First-principles data

[r2SCAN+rVV10] C14H15BrO4S in P-1: absolute value of eQV_zz/h at the bromine nucleus = 546 MHz, highest Br NQR frequency = 273 MHz
[DFT-r2SCAN] Sc5ZrNi4 in P4/mmm: mean Bader atomic volume of scandium = 11.6 Å³, mean Bader atomic volume of zirconium = 29.7 Å³, mean Bader atomic volume of nickel = 21.1 Å³
[DFT-r2SCAN] Mn4Ni5Zn in P4/mmm: volume per atom = 12 Å³/atom
[r2SCAN+rVV10] KAgHfSe2S in P21/m: electron effective mass along b = 0.33 m0, electron m* at 4° relative to the a axis = 0.74 m0, electron effective mass at 4° from the normal to the ab plane = 3.9 m0
[DFT-r2SCAN] RuAu3Zn6 in P21/m: mean Bader atomic volume of ruthenium = 17.2 Å³, mean Bader atomic volume of gold = 19.8 Å³, mean Bader atomic volume of zinc = 12.0 Å³
[DFT-r2SCAN] Co3Al4 in R-3m: CIE 1976 lightness = 75, a* (CIELAB colour) = 3, yellowness (b*) = 9, colour coordinate C* (CIELAB) = 10
[DFT-r2SCAN] BaSr2LaPt in P4/mmm: Im ε_inter at ħω = 3 eV = 5.6, Im ε_inter at ħω = 5 eV = 2.8
[r2SCAN+U] TlCuFeF6 in C2: principal EFG component Vzz at the Tl site = -6.27 ×10²¹ V/m², quadrupole asymmetry parameter for thallium = 0.36, principal EFG component Vzz at the Cu site = -25.4 ×10²¹ V/m², quadrupole asymmetry parameter for copper = 0.07, absolute value of eQV_zz/h at the copper nucleus = 135 MHz, highest Cu NQR frequency = 67.7 MHz
[DFT-r2SCAN] ordered Ba0.2Sr0.05Ca0.75 in P4/mmm: mean Bader atomic volume of barium = 42.7 Å³, mean Bader atomic volume of strontium = 32.1 Å³, mean Bader atomic volume of calcium = 50.6 Å³
[r2SCAN+rVV10] Tl2PbSnCl6 in P21/c: E_hull = 42 meV per atom, cohesive energy per atom = 3.18 eV atom⁻¹, ρ = 5.21 g/cm³, E_form (SOC) = -1.194 eV atom⁻¹
[DFT-r2SCAN] NaCdAsO4 in Pnma: volume per atom = 14 Å³/atom [experimental value: volume = 13.66 Å³/atom (293 K, diffraction)]
[DFT-r2SCAN] NbNi4As2 in P42/mnm: principal EFG component Vzz at the Nb site = -2.63 ×10²¹ V/m², quadrupole asymmetry parameter for niobium = 0.12, absolute value of eQV_zz/h at the niobium nucleus = 20.3 MHz, highest Nb NQR frequency = 3.38 MHz, principal EFG component Vzz at the Ni site = -3.50 ×10²¹ V/m², quadrupole asymmetry parameter for nickel = 0.68
[DFT-r2SCAN] LaMgAu2Ga in I-4m2: electronic density of states N(EF) with SO coupling = 0.57 per eV per atom
[r2SCAN shifted to the HSE06 gap + SOC] half-Heusler ZrPdPb in F-43m: α at 589 nm (direct transitions only) = 45 per μm, ideal PCE at 0.5 μm absorber thickness (direct transitions only) = 8.9 %
[r2SCAN shifted to the HSE06 gap] alpha-sodium monouranate: n (E ∥ a, λ = 589 nm) = 1.80, refractive index for 589 nm light polarised parallel to the b-axis = 1.93, n (E ∥ c, λ = 589 nm) = 2.03
[r2SCAN+rVV10] V4SbTe8 in F-43m: logarithmic volume derivative of the magnetic moment = 0.44, incompressibility K = 46.1 GPa